DFT results

| Crystal | Symmetry | Case | lab value | Functional | Remark | Result |
|---|---|---|---|---|---|---|
| GaSb | P4/mmm | on the lattice of AlSb | - | CHGNet 0.3.0 (machine-learned potential) | - | lowest optical-branch frequency at the BZ center (negative for an imaginary mode) 31.42 cm^-1 |
| AlMgO₄Sc | R3m | +1.5% biaxial strain in the (0001) plane, other dimensions held | - | PBEsol | - | calculated band-gap energy 3.99 eV |
| C₄MoW₃ | Amm2 | - | - | LAK | - | D(E) averaged from about 0.2 eV below to about 0.2 eV above EF 0.134 states/eV per atom |
| CuF₃Li₂ | I4/mmm | - | - | PBE | - | mass per unit volume 3.566 g/cm³; mean nearest-neighbour (NN) spacing 2.015 angstrom; cell parameter a 2.986 angstrom; lattice parameter c 14.04 angstrom; mean Cu-site bond distance (CN = 6) 2.249 angstrom |
| MoS₂ | - | 2D sheet | - | PBEsol | - | electron affinity 4.12 eV |
| PtS2 | - | sheet, on the lattice of PtSe2 | - | PBE | - | mean nearest-neighbour (NN) spacing 2.442 angstrom; thickness d from the bottommost to the topmost atom 2.273 angstrom; mean S-site bond distance (CN = 3) 2.442 angstrom |
| Se₄TaW | P-3m1 | - | - | vdW-DF | - | D(E) averaged from about 0.4 eV below to about 0.4 eV above EF 0.350 states/eV per atom |
| AlB₃N₄ | Imm2 | at 1 GPa | - | PBEsol+D3(BJ) | - | me* 0.60 m₀ |
| Mg₂O₃Zn | P-3m1 | - | - | PBE | - | average high-frequency dielectric constant 3.726; directionally averaged long-wavelength refractive index 1.930; optical anisotropy Δn (ne − no) -0.018 |
| Si | - | - | highest zone-centre phonon 520.2 cm⁻¹ (diamond, single crystal, 298 K, Raman scattering) | LDA | without LO-TO splitting | highest Γ-point phonon frequency 512 cm^-1 |
| In3ScAl2N6 | P31m | -2.4% uniaxial strain along [11-20] | - | r²SCAN | without LO-TO splitting | highest Γ-point phonon frequency 703 cm^-1 |
| CaPt5 | P6/mmm | -1% biaxial strain in the (11-20) plane | - | r²SCAN | - | calculated band-gap energy 0.00 eV |
| CMg₃Te | Pm-3m | +1.2% biaxial strain in the (001) plane | - | SevenNet-l3i5 (machine-learned potential) | - | ΔE vs. the undeformed cell 2.558 meV/atom; average in-plane stress (σxx + σyy)/2 (tensile > 0) 1.850 GPa |
| MnPV | P4/nmm | +3% biaxial strain in the (110) plane | - | PBEsol | doubtful | net magnetic moment μ 0.36 Bohr magnetons per atom |
| CdSeTeZn | Pm | -2% biaxial strain in the (001) plane | - | PBE | - | cell parameter a 6.989 angstrom; cell length b 4.272 angstrom; lattice parameter c 7.746 angstrom; mass per unit volume 5.521 g/cm³; mean nearest-neighbour (NN) spacing 2.579 angstrom; min. Se–1NN distance 2.476 angstrom |
| SSeW | - | 2D sheet, -1% biaxial strain in its plane | - | PBE | - | mean nearest-neighbour (NN) spacing 2.459 angstrom; thickness d from the bottommost to the topmost atom 3.276 angstrom; min. W–1NN distance 2.420 angstrom; distance from tungsten to the furthest atom in its first coordination sphere 2.536 angstrom |
| AgCuIn | Cm | - | - | PBE+D3 | - | D(E) averaged from about 0.4 eV below to about 0.4 eV above EF 0.227 states/eV per atom |
| Fe₂Th | Fd-3m | at 3 GPa | - | LDA | - | net magnetic moment μ 0.98 Bohr magnetons per atom |
| CsF₆NaRbSc | P4/nmm | - | - | PBE0 | - | calculated band-gap energy 10.31 eV |
| beta-CSi | - | +1.5% biaxial strain in the (001) plane, other dimensions held | - | EDIP (force field) | - | ΔE vs. the undeformed cell 7.732 meV/atom; average in-plane stress (σxx + σyy)/2 (tensile > 0) 7.795 GPa |
| NbO₄W | P-6m2 | - | - | PBE+D3(BJ) | - | average volume per atom 11.9 Å³/atom |
| HfSTe | - | sheet, -0.5% biaxial strain in its plane | - | MACE-MPA-0 (machine-learned potential) | - | ΔE vs. the undeformed cell 0.411 meV/atom; mean in-plane 2D stress (positive = tensile) -0.313 N/m |
| Cd₃In₂O₈Sn | Cm | +1.6% biaxial strain in the (010) plane | - | PBEsol | - | ΔE vs. the undeformed cell 2.699 meV/atom; average in-plane stress (σxx + σyy)/2 (tensile > 0) 2.025 GPa |
| Al₂NbTi | P4/mmm | - | - | BLYP | - | average volume per atom 17.1 Å³/atom |
| Al₂HfO₆Sr | Imm2 | +0.8% biaxial strain in the (001) plane | - | PBE | - | distance from strontium to the furthest atom in its first coordination sphere 2.522 angstrom; relative change in the (001) interplanar spacing -0.433 % |
| Co₃N₄ | Fd-3m | - | - | PBEsol | - | D(E) averaged from about 0.4 eV below to about 0.4 eV above EF 0.772 states/eV per atom |
| InN₂Y | P2₁/m | - | - | SevenNet-0+D3(BJ) (machine-learned potential) | - | average volume per atom 13.6 Å³/atom |
| CoAg | P-6m2 | - | - | LDA | - | cell parameter a 2.641 angstrom; lattice parameter c 4.392 angstrom; mass per unit volume 10.44 g/cm³; mean nearest-neighbour (NN) spacing 2.641 angstrom; min. Co–1NN distance 2.641 angstrom; distance from cobalt to the furthest atom in its first coordination sphere 2.674 angstrom |
| Ge2Ga2S5 | P-3m1 | - | - | PBE | doubtful: it includes the strain energy of another functional's geometry | ΔEf -0.36 eV per atom |
| VFeCoGe | F-43m | - | VFeCoGe (alloy, Im-3m): saturation moment per atom 0.4481 μB (100 K, magnetization isotherm to 3 T) | LAK | doubtful | net magnetic moment μ 0.51 Bohr magnetons per atom |
| Al₁₀MoNb | P312 | - | - | PET-OMat-S (machine-learned potential) | - | bulk modulus 110 GPa |
| AgCl₂Cu | P-4m2 | - | - | PBEsol | - | lowest optical-branch frequency at the BZ center (negative for an imaginary mode) 24.55 cm^-1 |